DFT results

α-Li3BN2, at 10 GPa; DD-RSH-CAM; theoretical smallest direct gap 6.316 eV
Sr2PdH4 (space group I4/mmm, tetragonal); r²SCAN; theoretical smallest direct gap 1.480 eV
Mg5ZnO6 (space group P-3m1, trigonal), at 20 GPa; HSE; theoretical smallest direct gap 6.173 eV
brownmillerite Sr2In2O5 (space group Ima2); DD-PBE0; theoretical smallest direct gap 3.098 eV
In2Al2PSb3 (space group Pmm2, orthorhombic); HSE; theoretical smallest direct gap 1.022 eV
Sr2Bi2O7 (space group Imma, orthorhombic), -1% biaxial strain in the (010) plane; M08-SO; theoretical smallest direct gap 4.397 eV
Bi2O2Se (space group I4/mmm), +1% uniaxial strain along [100], other dimensions held; r²SCAN+D3(BJ); theoretical smallest direct gap 1.729 eV
wurtzite CdTe (space group P63mc), +2% biaxial strain in the (11-20) plane; TASK; theoretical smallest direct gap 1.748 eV [expt.: CdTe (wurtzite, P63mc): band gap = 1.53 eV (nanostructure, micro-photoluminescence)]
MgCd3SeTe3 (space group Pmm2); GLLB-SC; theoretical smallest direct gap 1.729 eV
CClN (space group Pmmn, orthorhombic), at 1.5 GPa; SCAN; theoretical smallest direct gap 6.375 eV
Mg2CdZnSe4 (space group P-42m, tetragonal), on the lattice of Mg2CdZnS4; r²SCAN; theoretical smallest direct gap 2.786 eV
HfZr2S4Se2 (space group P-3m1, trigonal); HISS; theoretical smallest direct gap 2.447 eV
SrTiV2O8 (space group P-3m1, trigonal); r²SCAN0; theoretical smallest direct gap 4.915 eV
Sc3GaAl2N6 (space group P-3m1, trigonal); GGA-PBEsol; theoretical smallest direct gap 1.903 eV
δ-GaSe, +2% uniaxial strain along [1-100]; r²SCAN0; theoretical smallest direct gap 2.522 eV [expt.: GaSe (P63mc): band gap = 3.5 eV (film, 1 layer, 77 K, scanning tunnelling spectroscopy)]
Be2CdSe2Te (space group Cmc21, orthorhombic); DSH; theoretical smallest direct gap 3.078 eV
scheelite-type YVO4 (space group I41/a, tetragonal); optB88-vdW; theoretical smallest direct gap 2.657 eV [expt.: YVO4 (I41/amd): band gap = 3.7 eV (host lattice of activated phosphor)]
LiCaAs (space group P4/nmm, tetragonal); HSE03; theoretical smallest direct gap 1.671 eV
akimotoite (MgSiO3) (space group R-3), +0.75% uniaxial strain along [1-100]; GGA-PBEsol; theoretical smallest direct gap 6.060 eV [expt.: unstrained MgSiO3 (enstatite, Pbca): band gap = 8.8 eV (300 K, normal-incidence specular reflectance)]
YSc4InN6 (space group P3m1, trigonal); LDA; theoretical smallest direct gap 1.011 eV
Tl2CdF4 (space group I4/mmm, tetragonal), on the lattice of Tl2ZnF4; LDA; theoretical smallest direct gap 3.138 eV
NaSr2O6I (space group R-3); LDA; theoretical smallest direct gap 2.245 eV
NaH2N (space group Cm, monoclinic); HSE12; theoretical smallest direct gap 3.900 eV
HfSiC2 (space group P63mc, hexagonal), at 5 GPa; HSE; theoretical smallest direct gap 1.777 eV
CaHN (space group Pnma, orthorhombic), on the lattice of SrHN; HSE; theoretical smallest direct gap 2.918 eV
TiSiC2 (space group P-4m2, tetragonal), +2.4% uniaxial strain along [100]; N12-SX; theoretical smallest direct gap 1.884 eV
Sc2Se2Te (space group Immm, orthorhombic), at 2 GPa; r²SCAN; theoretical smallest direct gap 1.478 eV
CH2N4 (space group P1, triclinic), at 2 GPa; HISS; theoretical smallest direct gap 7.234 eV
AgAlS2 (space group P3m1, trigonal), +3.38% shear strain between [0001] and [11-20]; HSE; theoretical smallest direct gap 2.937 eV; energy relative to the unstrained cell 1.442 meV/atom; shear stress 0.733 GPa [expt.: AgAlS2 (I-42d): band gap = 3.19 eV (the energy of the direct band-edge exciton, at 300 K, by thermoreflectance spectroscopy, on a single crystal)]
GaAl5PAs5 (space group P3m1, trigonal), -2.4% biaxial strain in the (0001) plane; GGA-PBEsol; theoretical smallest direct gap 1.465 eV
InAl3PAs3 (space group P3m1, trigonal); HSE; theoretical smallest direct gap 1.865 eV
Be4ZnSe5 (space group R3m, rhombohedral); HSE; theoretical smallest direct gap 4.017 eV